{"compound": "Ta-Al compound TaAl2", "space_group": "Pnma, #62", "system": "Zr dopant on a Ta site (ZrTa), 1 in 8", "method": "r2SCAN", "a [Å]": 5.680, "length of lattice vector b [Å]": 3.856, "c [Å]": 8.901, "⟨d⟩ from the doped site to its 12 NNs [Å]": 2.889, "lattice volume change on a per-atom basis [%]": 1.540}
{"compound": "KMoPO5Cl", "space_group": "P4/nmm, #129", "method": "HSE06", "a [Å]": 6.450, "c [Å]": 7.437, "mass density [g/cm^3]": 3.021, "avg. NN distance r_NN [Å]": 1.845, "min. internuclear distance [Å]": 1.533, "measured": "a = 6.436, c = 7.271 Å (tetragonal, 293 K, single crystal XRD)"}
{"compound": "Mg-Pd-Ga compound MgPd2Ga", "space_group": "P6_3/mmc, #194", "method": "r2SCAN", "a [Å]": 4.259, "c [Å]": 8.428}
{"compound": "cubic yttrium(III) oxide", "space_group": "Ia-3, #206", "system": "In dopant on an Y site (InY) (site 1 of 2), 1 in 16", "method": "r2SCAN", "a [Å]": 10.59, "⟨d⟩ from the doped site to its 6 NNs [Å]": 2.224, "lattice volume change on a per-atom basis [%]": -0.729}